hybrid DFT (HSE06) predicts that hexagonal HfNbCS (space group P-6m2) has a calculated band gap E_g of 0.00 eV.
hybrid DFT (HSE06) gives hexagonal Zr3ZnPtNiAl3 (space group P-6) a calculated band gap E_g of 0.00 eV.
GW (G0W0@HSE06) predicts that cubic barium zirconate (space group Pm-3m) (under uniaxial strain of +1% in the [001] direction) has a calculated band gap E_g of 5.13 eV. Measurements on unstrained BaZrO3 (perovskite, Pm-3m) find a band gap of 5.0 eV (powder, optical spectroscopy).
DFT (LDA) gives hexagonal PdWP2 (space group P6_3/mmc) a calculated band gap E_g of 0.00 eV.
hybrid DFT (HSE06) predicts that orthorhombic NaYLuF7 (space group Amm2) has a calculated band gap E_g of 8.11 eV.
HSE12s gives trigonal diiron silicide (space group P-3m1) a calculated band gap E_g of 0.00 eV.
hybrid DFT (HSE06) predicts that orthorhombic Y2Cu2In (space group Immm) has a calculated band gap E_g of 0.00 eV.
WC predicts that orthorhombic InAlAsSb (space group Pmm2) (under biaxial strain of -3.6% in the (100) plane, other dimensions fixed) has a calculated band gap E_g of 0.50 eV.
hybrid DFT (HSE06) gives Mg2Cd3Se5 (space group R-3m) (+1.8% shear strain between [1-100] and [11-20]) a calculated band gap E_g of 1.08 eV.
AM05 gives Lu4SnN2S (space group P-6m2) (on the lattice of Sc4SnN2S) a calculated band gap E_g of 0.00 eV.
PBEsol+D3(BJ) predicts that trigonal GaBP2 (space group P3m1) (remark: doubtful: the gap is so narrow that the bands may be crossed or inverted) has a calculated band gap E_g of 0.06 eV.
hybrid DFT (HSE06) predicts that rhombohedral ordered GeS0.2Te0.8 (space group R3m) (remark: doubtful: two programs disagree under PBEsol) has a calculated band gap E_g of 1.00 eV.